Simulation summary

PBEsol run on KBiSe2 (R3m) finished: cell volume per atom = 30 A^3/atom [expt.: KBiSe2 (R-3m): volume = 30.22 Å³/atom (298 K, diffraction)]